Simulation summary

Calculations on HP-Bi2O3 (P31c) with r2SCAN yield a maximum phonon frequency of 612 cm⁻¹, a highest long-wavelength LO phonon frequency ω_LO of 612 cm⁻¹, an average phonon frequency of 247 cm⁻¹, a Debye temperature Θ_D based on the mean phonon frequency ⟨ω⟩ of 474 K, a maximum phonon gap of 0 cm⁻¹ and a zero-point energy of 45.9 meV/atom. When Bi2O3 (α, P21/c) is measured, the Debye temperature is 316 K.
Calculations on B2 CoTi with r2SCAN yield a maximum phonon frequency of 340 cm⁻¹, an average phonon frequency of 209 cm⁻¹, a Debye temperature Θ_D based on the mean phonon frequency ⟨ω⟩ of 400 K, a maximum phonon gap of 0 cm⁻¹, a zero-point energy of 38.8 meV/atom and a specific heat at constant volume at 298 K of 0.428 J g⁻¹ K⁻¹. Measurements on it find a Debye temperature of 400 K (from elastic constants, quoted from Siethoff).
With r2SCAN, we obtain for hexagonal Cr3KSe3 (P63/m) a maximum phonon frequency of 285 cm⁻¹, an average phonon frequency of 157 cm⁻¹, a Debye temperature Θ_D based on the mean phonon frequency ⟨ω⟩ of 302 K, a maximum phonon gap of 19 cm⁻¹, a zero-point energy of 29.3 meV/atom and a specific heat at constant volume at 298 K of 0.382 J g⁻¹ K⁻¹.
Calculations on tetragonal CsN3 (I4/mcm) with r2SCAN yield a maximum phonon frequency of 2143 cm⁻¹, a highest long-wavelength LO phonon frequency ω_LO of 2143 cm⁻¹, an average phonon frequency of 460 cm⁻¹, a Debye temperature Θ_D based on the mean phonon frequency ⟨ω⟩ of 882 K, a maximum phonon gap of 731 cm⁻¹ and a zero-point energy of 85.5 meV/atom.
With r2SCAN+rVV10, we obtain for hexagonal CuSr (P63/mmc) a maximum phonon frequency of 186 cm⁻¹, an average phonon frequency of 110 cm⁻¹, a Debye temperature Θ_D based on the mean phonon frequency ⟨ω⟩ of 210 K, a maximum phonon gap of 0 cm⁻¹, a zero-point energy of 20.4 meV/atom and a specific heat at constant volume at 298 K of 0.322 J g⁻¹ K⁻¹.
Calculations on cubic BaBiO3 (Fm-3m) with r2SCAN (remark: has imaginary modes; may be too low, without LO-TO splitting) yield a maximum phonon frequency of 587 cm⁻¹.
Calculations on zircon-type VEuO4 with r2SCAN yield a maximum phonon frequency of 937 cm⁻¹, a highest long-wavelength LO phonon frequency ω_LO of 923 cm⁻¹, an average phonon frequency of 371 cm⁻¹, a Debye temperature Θ_D based on the mean phonon frequency ⟨ω⟩ of 712 K, a maximum phonon gap of 270 cm⁻¹ and a zero-point energy of 69.0 meV/atom.
Calculations on Sr2F5 (Ibam) with r2SCAN (remark: has imaginary modes; may be too low, without LO-TO splitting) yield a maximum phonon frequency of 352 cm⁻¹.
With r2SCAN, we obtain for BaCu2S2 (I4/mmm) a maximum phonon frequency of 296 cm⁻¹, an average phonon frequency of 143 cm⁻¹, a Debye temperature Θ_D based on the mean phonon frequency ⟨ω⟩ of 274 K, a maximum phonon gap of 14 cm⁻¹, a zero-point energy of 26.5 meV/atom and a specific heat at constant volume at 298 K of 0.361 J g⁻¹ K⁻¹.
Calculations on cubic Laves phase Co2Ti with r2SCAN yield a maximum phonon frequency of 373 cm⁻¹, an average phonon frequency of 201 cm⁻¹, a Debye temperature Θ_D based on the mean phonon frequency ⟨ω⟩ of 385 K, a maximum phonon gap of 0 cm⁻¹, a zero-point energy of 37.3 meV/atom and a specific heat at constant volume at 298 K of 0.414 J g⁻¹ K⁻¹.
With r2SCAN+U, we obtain for trigonal Ni2SrF6 (P-31m) a maximum phonon frequency of 497 cm⁻¹, a highest long-wavelength LO phonon frequency ω_LO of 497 cm⁻¹, an average phonon frequency of 260 cm⁻¹, a Debye temperature Θ_D based on the mean phonon frequency ⟨ω⟩ of 499 K, a maximum phonon gap of 12 cm⁻¹ and a zero-point energy of 48.4 meV/atom.
With r2SCAN, we obtain for hexagonal Cu4Zr3Ge2 (P-62m) a maximum phonon frequency of 267 cm⁻¹, an average phonon frequency of 170 cm⁻¹, a Debye temperature Θ_D based on the mean phonon frequency ⟨ω⟩ of 326 K, a maximum phonon gap of 0 cm⁻¹, a zero-point energy of 31.6 meV/atom and a specific heat at constant volume at 298 K of 0.314 J g⁻¹ K⁻¹.
Calculations on tetragonal ZnCuY2As2O2 (P-4m2) with r2SCAN yield a maximum phonon frequency of 603 cm⁻¹, an average phonon frequency of 221 cm⁻¹, a Debye temperature Θ_D based on the mean phonon frequency ⟨ω⟩ of 423 K, a maximum phonon gap of 68 cm⁻¹, a zero-point energy of 41.0 meV/atom and a specific heat at constant volume at 298 K of 0.362 J g⁻¹ K⁻¹.
Calculations on hexagonal In2Ca (P63/mmc) with r2SCAN yield a maximum phonon frequency of 192 cm⁻¹, an average phonon frequency of 120 cm⁻¹, a Debye temperature Θ_D based on the mean phonon frequency ⟨ω⟩ of 231 K, a maximum phonon gap of 0 cm⁻¹, a zero-point energy of 22.4 meV/atom and a specific heat at constant volume at 298 K of 0.269 J g⁻¹ K⁻¹.
Calculations on rhabdophane-type YPO4 with r2SCAN yield a maximum phonon frequency of 1179 cm⁻¹, a highest long-wavelength LO phonon frequency ω_LO of 1173 cm⁻¹, an average phonon frequency of 477 cm⁻¹, a Debye temperature Θ_D based on the mean phonon frequency ⟨ω⟩ of 915 K, a maximum phonon gap of 330 cm⁻¹ and a zero-point energy of 88.7 meV/atom.
With r2SCAN, we obtain for CaPtTeO6 (P312) a maximum phonon frequency of 696 cm⁻¹, a highest long-wavelength LO phonon frequency ω_LO of 692 cm⁻¹, an average phonon frequency of 394 cm⁻¹, a Debye temperature Θ_D based on the mean phonon frequency ⟨ω⟩ of 755 K, a maximum phonon gap of 130 cm⁻¹ and a zero-point energy of 73.2 meV/atom.